Calculations on NaCdP (P4/nmm) with HSE yield a calculated smallest direct band-gap energy Eg,dir of 0.92 eV and a ρ of 4.14 g/cm³.
Calculations on ClO4Rb (I41/amd, #141) with HSE yield a calculated smallest direct band-gap energy Eg,dir of 7.65 eV.
With HSE, we obtain for Ba3Hg2O5 (P-3m1, #164) a calculated smallest direct band-gap energy Eg,dir of 3.46 eV.
Calculations on Cl3SeZr (P2/c, #13) with HSE yield a calculated smallest direct band-gap energy Eg,dir of 2.40 eV.
Calculations on B2ClK3O10Si3 (P21212, #18) with HSE yield a calculated smallest direct band-gap energy Eg,dir of 6.88 eV.
Calculations on F2OSr2 (P3m1, #156) with HSE yield a calculated smallest direct band-gap energy Eg,dir of 5.43 eV.
With HSE06+D3, we obtain for Li2P2Th (P-3m1, #164) a calculated smallest direct band-gap energy Eg,dir of 1.81 eV, a calculated energy gap including spin-orbit interaction of 1.55 eV, a ρ of 5.28 g/cm³ and a signed distance to the hull of all other phases (positive above) of 29 meV/atom.
Calculations on LiPZn (P63mc, #186) with HSE yield a calculated smallest direct band-gap energy Eg,dir of 2.06 eV.
With HSE, we obtain for AlNaSe2 (I-42d, #122) a calculated smallest direct band-gap energy Eg,dir of 3.67 eV.
With HSE, we obtain for KO2Sb (C2/c, #15) a calculated smallest direct band-gap energy Eg,dir of 2.82 eV.
Calculations on chalcopyrite P2SiZn (I-42d, #122) with HSE06+D3 yield a calculated smallest direct band-gap energy Eg,dir of 1.92 eV, a ρ of 3.50 g/cm³ and a signed distance to the hull of all other phases (positive above) of -146 meV/atom. Measurements on P2SiZn (I-42d) find a smallest direct gap of 2.96 eV (chalcopyrite, 298 K, at Gamma) and a density of 3.35 g/cm³ (298 K, pycnometry).
Calculations on AsCd4CsS3 (P3m1, #156) with HSE yield a calculated smallest direct band-gap energy Eg,dir of 0.16 eV.
Calculations on K2NiSb2 (Cmcm, #63) with HSE yield a calculated smallest direct band-gap energy Eg,dir of 1.19 eV.
Calculations on F4K2Pd (C2/m, #12) with HSE yield a calculated smallest direct band-gap energy Eg,dir of 4.35 eV.
With HSE, we obtain for CaPbSr (Pnma, #62) a calculated smallest direct band-gap energy Eg,dir of 0.62 eV.
With r2SCAN+rVV10, we obtain for AuLiS (Cmcm, #63) a calculated smallest direct band-gap energy Eg,dir of 2.16 eV.
Calculations on LaNbO4 (Cmc21) with HSE yield a calculated smallest direct band-gap energy Eg,dir of 4.62 eV. When LaNbO4 (monoclinic fergusonite, C2/c) is measured, the band gap is 4.35 eV (powder, UV-vis diffuse reflectance).
With r2SCAN+U, we obtain for perovskite O3TiY (Pnma, #62) a calculated smallest direct band-gap energy Eg,dir of 1.27 eV. In experiments on O3TiY (Pnma), the band gap is 1.0 eV (orthorhombic perovskite, Mott gap).
With HSE, we obtain for F4K2Mg (I4/mmm, #139) a calculated smallest direct band-gap energy Eg,dir of 8.91 eV.
With HSE, we obtain for AlO4Sb (P-421m, #113) a calculated smallest direct band-gap energy Eg,dir of 3.74 eV.
Calculations on As2GeMg (I-42d, #122) with HSE yield a calculated smallest direct band-gap energy Eg,dir of 1.50 eV, a ρ of 4.14 g/cm³ and a signed distance to the hull of all other phases (positive above) of 7 meV/atom.
Calculations on As2CuK5 (P63/mmc, #194) with HSE yield a calculated smallest direct band-gap energy Eg,dir of 1.06 eV.
Calculations on Pb2PoSe (Fd-3m, #227) with HSE yield a calculated smallest direct band-gap energy Eg,dir of 0.60 eV.
With r²SCAN, we obtain for AsAuCa2 (Fm-3m, #225) a calculated smallest direct band-gap energy Eg,dir of 0.55 eV.